{"formula": "cubic Ba₂CrSbO₆", "sg": "Fm3̄m, no. 225", "xc": "DFT-PBEsol", "wavenumber of the lowest-lying optical phonon at the Brillouin zone centre (negative if imaginary) [cm^-1]": 65.17}
{"formula": "hexagonal HfPt₂Ga", "sg": "P6₃/mmc, no. 194", "xc": "DFT-PBEsol", "wavenumber of the lowest-lying optical phonon at the Brillouin zone centre (negative if imaginary) [cm^-1]": 62.84}
{"formula": "cubic NbAl₃", "sg": "Pm3̄m, no. 221", "xc": "PET-OMAD-S (machine-learned potential)", "average volume per atom [Å^3/atom]": 15.5}
{"formula": "rhombohedral Na₂PbGeCl₆", "sg": "R3, no. 146", "xc": "r2SCAN+rVV10", "hole eff. mass (directional harmonic avg.) [mₑ]": 0.989}
{"formula": "YSc2In2N5", "sg": "Cm", "case": "+4.5% biaxial strain in the (001) plane", "xc": "DFT-r2SCAN", "average volume per atom [Å^3/atom]": 13.3}
{"formula": "orthorhombic Li₃IrO₄", "sg": "Cmmm, no. 65", "xc": "DFT (LDA)", "remark": "not the ground state", "calculated E_gap [eV]": 0.00}
{"formula": "SnCdHgZnS4", "sg": "Pm", "xc": "BEEF-vdW", "wavenumber of the lowest-lying optical phonon at the Brillouin zone centre (negative if imaginary) [cm^-1]": 24.79}
{"formula": "rhombohedral MgHg₆Te₇", "sg": "R3m, no. 160", "xc": "DFT-PBEsol", "ΔH_f [eV atom⁻¹]": -0.24}
{"formula": "monoclinic PoTe₃Cl₄", "sg": "Cm, no. 8", "xc": "HSE06+D3(BJ)", "ΔH_f [eV atom⁻¹]": -0.44}
{"formula": "orthorhombic TaGa₂Co", "sg": "F222, no. 22", "xc": "DFT-HSE06", "remark": "doubtful: the cell and its end members may not have kept one structure", "energy relative to the composition-weighted average of TaCo₃ and TaGa₃ in their I4/mmm forms [meV atom⁻¹]": 272.1}
{"formula": "TbRu2B2", "sg": "I4/mmm", "xc": "MACE-MPA-0 (machine-learned potential)", "average volume per atom [Å^3/atom]": 15.1}
{"formula": "LaYSnSe", "sg": "R3m", "xc": "HISS", "density of states within about 0.2 eV of the Fermi energy [states/eV per atom]": 0.223, "average Fermi velocity [10⁵ m/s]": 5.282}
{"formula": "Ni5Au", "sg": "P4/mmm", "xc": "EAM (force field)", "average volume per atom [Å^3/atom]": 12.0}
{"formula": "hexagonal PtIn", "sg": "P6₃/mmc, no. 194", "xc": "DFT-PBEsol", "average volume per atom [Å^3/atom]": 20.0}
{"formula": "monoclinic CsRb₂NbSe₃Te", "sg": "Cm, no. 8", "case": "+3% uniaxial strain along [010], other dimensions held", "xc": "HISS", "calculated E_gap [eV]": 2.92}
{"formula": "cubic CuPt₃Al₈", "sg": "Pm3̄m, no. 221", "xc": "r2SCAN+rVV10", "average volume per atom [Å^3/atom]": 16.7}
{"formula": "orthorhombic MoP₂", "sg": "Cmc2₁, no. 36", "case": "-1.5% uniaxial strain along [100], other dimensions held", "experiment": "unstrained MoP2 (orthorhombic Cmc21): band gap 0 eV (metallic, no gap)", "xc": "DFT-HSE06", "calculated E_gap [eV]": 0.00}
{"formula": "PMCA Cu₂ZnSnS₄", "experiment": "Cu2ZnSnS4 (tetragonal): density 4.49 g/cm³ (directly measured)", "xc": "DFT-r2SCAN", "lattice constant a [angstrom]": 5.405, "length of lattice vector c [angstrom]": 5.424, "ρ [g/cm3]": 4.604, "average nearest-neighbor distance ⟨d_NN⟩ [angstrom]": 2.320, "mean S–neighbor distance (4 nearest neighbors) [angstrom]": 2.345}
{"formula": "orthorhombic Y₄SbS₃", "sg": "Cmmm, no. 65", "xc": "DFT-PBEsol", "density of states within about 0.2 eV of the Fermi energy [states/eV per atom]": 0.375, "Hill shear modulus [GPa]": 50.36, "Hill Young's modulus E_H [GPa]": 127.3, "Hill-averaged Poisson ratio": 0.264, "polycrystalline longitudinal sound velocity [km s⁻¹]": 5.436, "transverse acoustic velocity v_T in polycrystalline form [km s⁻¹]": 3.079}
{"formula": "hexagonal Sr₂PdAlGa₂", "sg": "P6̄m2, no. 187", "xc": "DFT-PBEsol", "ρ [g/cm3]": 5.012, "average nearest-neighbor distance ⟨d_NN⟩ [angstrom]": 2.785, "lattice constant a [angstrom]": 4.361, "length of lattice vector c [angstrom]": 9.011, "mean Ga–neighbor distance (3 nearest neighbors) [angstrom]": 2.518, "mean Al–neighbor distance (3 nearest neighbors) [angstrom]": 2.518}
{"formula": "monoclinic Na₂CdSiSe₂Te₂", "sg": "C2, no. 5", "case": "on the lattice of Ag2CdSiSe2Te2", "xc": "DFT-r2SCAN", "calculated minimum vertical band gap [eV]": 1.649}
{"formula": "cubic YScZnAg", "sg": "F4̄3m, no. 216", "xc": "PET-OMat-S (machine-learned potential)", "ΔH_f [eV atom⁻¹]": -0.33}
{"formula": "Sr2NiSi3", "sg": "Pmm2", "xc": "MS-PBEl", "average volume per atom [Å^3/atom]": 22.5}
{"formula": "triclinic Cd₂SnPbPAs₃", "sg": "P1, no. 1", "xc": "DFT-PBEsol", "Hill shear modulus [GPa]": 22.66, "Hill Young's modulus E_H [GPa]": 59.58, "Hill-averaged Poisson ratio": 0.315, "polycrystalline longitudinal sound velocity [km s⁻¹]": 3.739, "transverse acoustic velocity v_T in polycrystalline form [km s⁻¹]": 1.944, "Θ_D (elastic) [K]": 213.5}
{"formula": "tetragonal CuIn₂SbSe₂", "sg": "I4̄m2, no. 119", "xc": "SOGGA", "elastic tensor component C44 [GPa]": 25.49, "Hill-averaged Poisson ratio": 0.347, "polycrystalline longitudinal sound velocity [km s⁻¹]": 3.720, "transverse acoustic velocity v_T in polycrystalline form [km s⁻¹]": 1.799, "Θ_D (elastic) [K]": 200.5}
{"formula": "monoclinic Ca₃Al₂As₄", "sg": "C2/c, no. 15", "case": "+2.4% biaxial strain in the (010) plane, other dimensions held", "xc": "DFT-r2SCAN", "remark": "without LO-TO splitting", "top zone-centre optical mode [cm^-1]": 352}
{"formula": "hexagonal Y₂InN", "sg": "P6₃/mmc, no. 194", "xc": "LAK", "remark": "doubtful: it includes the strain energy of another functional's geometry", "ΔH_f [eV atom⁻¹]": -1.14}
{"formula": "hexagonal NaCuS", "sg": "P6̄m2, no. 187", "xc": "DFT (LDA)", "Hill shear modulus [GPa]": 28.19, "Hill Young's modulus E_H [GPa]": 73.08, "elastic tensor component C11 [GPa]": 168.8, "elastic tensor component C12 [GPa]": 82.88, "elastic tensor component C13 [GPa]": 17.03}
{"formula": "AuNiSb2", "sg": "P-3m1", "xc": "DFT-HSE06", "density of states within about 0.2 eV of the Fermi energy [states/eV per atom]": 0.341, "average Fermi velocity [10⁵ m/s]": 8.392}
{"formula": "monoclinic Pb₃Zn₂SeSTe₃", "sg": "Cm, no. 8", "xc": "DFT-HSE06", "lattice constant a [angstrom]": 17.19, "cell length b [angstrom]": 4.191, "length of lattice vector c [angstrom]": 11.31, "ρ [g/cm3]": 6.352, "average nearest-neighbor distance ⟨d_NN⟩ [angstrom]": 2.673, "conventional-cell β [deg]": 126.9}
{"formula": "monoclinic MgGa₂S₂Te₂", "sg": "C2, no. 5", "xc": "r2SCAN+rVV10", "average volume per atom [Å^3/atom]": 26.7}
{"formula": "cubic Ba₂IrNiO₆", "sg": "Fm3̄m, no. 225", "case": "+1% biaxial strain in the (001) plane", "xc": "DFT-r2SCAN", "remark": "doubtful: two programs disagree under PBEsol", "magnetization M [μ_B/atom]": 0.50}